r2SCAN+U run on Zr2Mo2I5Cl9 (P1) finished: heat of formation = -1.40 eV atom⁻¹
PBE run on Lu2NiIr3 (R-3m) finished: calculated E_g = 0.00 eV
HSE06 run on Rb2OsO4 (P-62m) finished: cell volume per atom = 18.1 Å3/atom
HSE06 run on anhydrite-type sodium perchlorate finished: calculated lowest direct bandgap = 7.85 eV
r2SCAN+rVV10 run on LiVO2F2 (I4_1md) finished: heat of formation = -2.81 eV atom⁻¹
r2SCAN+U run on Be2Fe(PO4)2 (P-4) (remark: the magnetic order is undecided) finished: magnetic moment = 0.31 μB per atom
r²SCAN run on MnFeSiN3 (Cc) finished: cell volume per atom = 10.7 Å3/atom
r2SCAN+rVV10 run on defect pyrochlore thallium niobate finished: incompressibility = 142 GPa
r2SCAN+U run on Rb4Cr2I7Br2 (Pm) finished: heat of formation = -1.23 eV atom⁻¹
HSE06 run on cubic sodium aluminum hexahydride finished: calculated lowest direct bandgap = 3.84 eV
r²SCAN run on gallium vanadate (GaVO4) (Imma) finished: crystal density = 5.03 g/cm³, formation energy with respect to competing phases = 29 meV/atom, energy of cohesion = 5.45 eV atom⁻¹
r2SCAN+U run on LiMn2FeF8 (P-1) finished: calculated E_g = 1.42 eV
r2SCAN+rVV10 run on NaSbSe2 (C2/c) finished: calculated lowest direct bandgap = 0.82 eV [observed: NaSbSe2 (Fm-3m): band gap 1.3 eV (298 K, approximate)]
r2SCAN0 run on potassium tetrafluoroborate (KBF4) (Cmcm) finished: calculated lowest direct bandgap = 11.55 eV, crystal density = 2.25 g/cm³, formation energy with respect to competing phases = 19 meV/atom [observed: KBF4 (orthorhombic, Pnma): density 2.498 g/cm³]
r²SCAN run on lithium hexafluorotitanate (Li2TiF6) (Fddd) finished: cell volume per atom = 11.3 Å3/atom [observed: Li2TiF6 (P42/mnm): volume 10.64 Å³/atom (diffraction)]
r²SCAN run on Lu2MoO6 (I-42m) finished: crystal density = 7.36 g/cm³, formation energy with respect to competing phases = 65 meV/atom, energy of cohesion = 6.54 eV atom⁻¹